[r2SCAN ΔSCF on r2SCAN+rVV10 geometries] hydroxylated α-cristobalite SiO2(101) (single silanols, 4.9 OH/nm²), O atom (in C2H7O3Si; bonded to C and Si; one of 2 alike) of the adsorbed product of the step O-Si(nPr)(OMe)2* + H2O → O-Si(OH)(OMe)2* + C3H8 (earlier: Si(nPr)(OMe)3 binds at O-H and loses OMe as MeOH), 0.61 nm⁻² coverage (remark: its lab check passed, but had no case like this; the product may have lower forms): O 1s BE (vs. E_vac of the adsorbate-free surface, one-point calibration to experiment) = 538.22 eV, ΔEB(O 1s) relative to the substrate line = 0.25 eV, O 1s BE shift from the substrate line (initial-state part only) = -0.14 eV, screening component of the substrate-referenced oxygen 1s binding-energy shift = 0.39 eV
[r2SCAN] zinc-blende BP (F-43m): a = 4.532 Å; vs expt.: a = 4.538 Å (zinc blende, single crystal, 100 K, single-crystal XRD)
[r2SCAN+rVV10] clean (11-20) surface of AlN, neutral Si atom on Al's site, 1.07 nm² surface cell (remark: includes a rearrangement of the surface; the reference has a trapped carrier, so it depends on that one's depth): change in the cell's outward dipole (with Si in the fourth atomic layer, from the slab with Si in the fifth atomic layer) = 0.19 e Å
[HSE06] diamond cubic Si (Fd-3m), interstitial Ta, in its lowest form at each charge: isotropic elastic dipole in charge state -1 with the Fermi level at the VBM (positive for lattice expansion) = 2.3 eV
[B2GP-PLYP-D3(BJ)//ωB97X-D3(BJ)] CHI2 + Br⁺ + 2e⁻ channel in the electron ionization of gas-phase CHBrI2 (remark: this method's mean absolute error is over its lab check's limit): minimum energy thermochemically required for the reaction at 0 K = 14.15 eV
[PBE0-D3(BJ)] gaseous NF2Cl: dipole moment of the molecule, μ = 0.65 D, E(HOMO) = -9.29 eV, calculated HOMO-LUMO separation = 7.13 eV, E_ZPE = 23.8 kJ/mol, absolute entropy at 298 K (standard state) = 282 J/(mol K), harmonic frequency of the mode with the highest IR intensity = 908 cm-1
[r2SCAN-D4//ωB97X-D3(BJ)] dissociative electron attachment to gas-phase CdI2 yielding CdI⁻ + I (remark: not checked against measurements): minimum energy thermochemically required for the reaction at 0 K = 0.50 eV
[ωB97M(2)//PBE0-D3(BJ)] gas-phase reaction Hf(OtBu)4 + H2O → Hf(OH)(OtBu)3 + tBuOH (remark: not checked against measurements): ΔH_298K for the reaction = 18.3 kJ/mol